Computed values

Calculations on PdSbAs [Pmn2$_{1}$, orthorhombic] ((001) in-plane biaxial strain of +1.6%) with HSE06 hybrid DFT yield an atomic volume of 21.4 Å³/atom.
With mBEEF, we obtain for Sn$_{2}$SiC [P3m1, trigonal] an atomic volume of 21.5 Å³/atom.
With TM, we obtain for KY2BiO6 [R3] (at 8 GPa) an atomic volume of 14.5 Å³/atom.
With DFT-LDA, we obtain for Ga2S3 [Cm] an atomic volume of 22.5 Å³/atom. As measured, Ga2S3 (Cc) has a volume of 21.34 Å³/atom (294 K, diffraction).